Fe2Co3Ni3 (space group Pmmm, orthorhombic), -2.4% [100] uniaxial strain | PET-OMat-S (machine-learned potential) | energy relative to the unstrained structure: 2.213 meV per atom | uniaxial tensile stress (negative in compression): -2.649 GPa
NbW3S8 (space group Pmm2, orthorhombic), -1.2% [001] uniaxial strain | GFN1-xTB (tight binding) | N(E) within ~0.4 eV of EF: 0.307 states/eV per atom | energy relative to the unstrained structure: 1.259 meV per atom | uniaxial tensile stress (negative in compression): -2.041 GPa
Cd2Sb2Te5 (space group P-3m1, trigonal) | PBE+D3(BJ) | formation energy per atom: -0.20 eV/atom
SiGe (space group P21/m), +2.4% biaxial strain in the (001) plane, other dimensions held | B3LYP | calculated direct band gap: 1.843 eV
fluorite-type tin(IV) oxide (space group Fm-3m, cubic) | GGA-PBE | ρ: 7.420 g/cc | avg. NN distance rNN: 2.221 Å | lattice parameter a: 5.129 Å | minimum nearest-neighbour distance for Sn: 2.221 Å [experimental value: SnO2 (tetragonal, P42/mnm): density = 7 g/cm³]
Sc2AlN3 (space group P-3m1, trigonal) | AM05 (remark: without LO-TO splitting) | highest Γ-point phonon frequency: 702 cm^-1
YAl3O6 (space group C2/m, monoclinic) | r2SCAN meta-GGA | electron effective mass: 0.41 m0
ZnHgSSe (space group R3m), -2% uniaxial strain along [11-20] | GGA-PBEsol | mean atomic volume: 23.7 Å^3/atom
molybdic anhydride-II (space group P2_1/m, monoclinic), -0.5% [010] uniaxial strain | rev-vdW-DF2 | lattice parameter a: 3.907 Å | unit-cell edge length b: 3.684 Å | lattice parameter c: 7.286 Å | ρ: 4.684 g/cc | avg. NN distance rNN: 1.768 Å | minimum first-shell distance around Mo: 1.684 Å [experimental value: MoO3 (P21/m): a = 3.954, b = 3.687, c = 7.095 Å (on the paper's own axes); unstrained MoO3 (molybdite, orthorhombic, Pnma): density = 4.692 g/cm³ (294 K)]
KCuH2O2 (space group C2, monoclinic) | revPBE+D3(BJ) | calculated direct band gap: 2.658 eV
Li2AuBi (space group F-43m, cubic), P = 5 GPa | rSCAN | N(E) within ~0.2 eV of EF: 0.091 states/eV per atom
aluminum orthoniobate (AlNbO4) (space group Imm2, orthorhombic), +3% (001) biaxial strain | GLLB-SC | orientationally averaged effective hole mass (harmonic average): 4.252 m0